Computed values

Task: estimate the DFT (r2SCAN) result for YBeGaO4 (P21/m) (no spin).
Answer: calculated bandgap energy 4.26 eV

Task: estimate the DFT (r2SCAN) result for Ho2Mn2Fe2Ge2CN (C2/m) (remark: 4f levels left out).
Answer: calculated bandgap energy 0.00 eV

Task: estimate the r2SCAN+U result for V2MoO5 (C2/c).
Answer: calculated bandgap energy 0.00 eV

Q: What does hybrid DFT (HSE06) give for ThTe (Fm-3m)?
A: The calculated bandgap energy is 0.00 eV.

Task: estimate the DFT (r2SCAN) result for Y2Ti3B2 (P2/c).
Answer: calculated bandgap energy 0.00 eV

Q: What does DFT (r2SCAN) give for Ba2BeO3 (P-1)?
A: The calculated bandgap energy is 3.67 eV.

Task: estimate the DFT (r2SCAN) result for ramsdellite MnO2 (Pnma).
Answer: calculated bandgap energy 1.42 eV
In the lab, MnO2 (P42/mnm) shows a band gap of 0.26 eV (powder).

Task: estimate the hybrid DFT (HSE06) result for BaSr7Ti4Tc4O24 (Pmmm).
Answer: calculated bandgap energy 2.54 eV

Task: estimate the DD-RSH-CAM result for ScAlB2O6 (C2/c).
Answer: calculated bandgap energy 8.49 eV

Q: What does DFT (r2SCAN) give for V2O (C2/m)?
A: The calculated bandgap energy is 0.28 eV.

Task: estimate the DFT (r2SCAN) result for MgOsH8 (I-4).
Answer: calculated bandgap energy 3.57 eV

Task: estimate the DD-RSH-CAM result for BaTm2O4 (Pnma) (remark: 4f levels left out).
Answer: calculated bandgap energy 6.12 eV

Task: estimate the DFT (r2SCAN) result for Mg2PdF6 (P-31m).
Answer: calculated bandgap energy 2.67 eV

Task: estimate the hybrid DFT (HSE06) result for ZnCO3·5H2O (P1).
Answer: calculated bandgap energy 6.19 eV

Task: estimate the r2SCAN+rVV10 result for VPt2Sb3 (P1).
Answer: calculated bandgap energy 0.00 eV

Task: estimate the r2SCAN+U result for Ni4Nb2O9 (Pbcn).
Answer: calculated bandgap energy 2.83 eV